With MACE-MPA-0+D3(BJ) (machine-learned potential), we obtain for cubic gallium(III) antimonide (+2.4% biaxial strain in the (110) plane, other dimensions held) a lowest zone-centre optic mode frequency (negative when imaginary) of 194.9 cm-1.

With PET-MAD-S 1.6 (machine-learned potential), we obtain for B11 TiAg (P4/nmm) (+0.75% uniaxial strain along [100]) a lowest zone-centre optic mode frequency (negative when imaginary) of 101.1 cm-1.

Calculations on ordered Ta0.5Nb0.5C (Pmmn) with SevenNet-l3i5 (machine-learned potential) yield a lowest zone-centre optic mode frequency (negative when imaginary) of 66.71 cm-1.

With DFT (PBEsol), we obtain for vacancy-ordered double perovskite cesium hexachloroplatinate(IV) a lowest zone-centre optic mode frequency (negative when imaginary) of 49.18 cm-1, a mean high-frequency relative permittivity of 3.245, a n_avg (long-wavelength limit, mean over directions) of 1.801 and a refractive index difference n_e − n_o of 0.000. In the lab, it shows a refractive index of 1.757 (on a powder).

With DFT (PBEsol), we obtain for ordered CdSe0.5Te0.5 (P3m1) a lowest zone-centre optic mode frequency (negative when imaginary) of 29.02 cm-1.

Calculations on fluorite-type scandium(II) hydride (Fm-3m) with DFT (PBEsol) yield a lowest zone-centre optic mode frequency (negative when imaginary) of 1022 cm-1.

With DFT (PBEsol), we obtain for AlBN2 (P-4m2) (+2.4% shear strain between [100] and [001]) a lowest zone-centre optic mode frequency (negative when imaginary) of 423.4 cm-1 and a mean high-frequency relative permittivity of 4.864.

With SevenNet-0 (machine-learned potential), we obtain for TiMoN (R3m) a lowest zone-centre optic mode frequency (negative when imaginary) of 197.1 cm-1.